{"formula": "Sn3Pb3SeSTe4", "sg": "P1", "case": "2 + 2 superlattice", "xc": "HSEsol", "calculated VBM–CBM gap [eV]": 0.27}
{"formula": "Sc4Os3Ru3Co2", "sg": "R-3m", "case": "1:1 superlattice", "xc": "LDA+SOC", "calculated VBM–CBM gap [eV]": 0.00}
{"formula": "AgAuIn4", "sg": "P4/mbm", "case": "2 + 2 superlattice", "xc": "r2SCAN", "calculated VBM–CBM gap [eV]": 0.00}
{"formula": "tantalum phosphide", "sg": "I4_1md", "xc": "sX-LDA", "calculated VBM–CBM gap [eV]": 0.00, "measured": "band gap = 0 eV (metallic, no gap)"}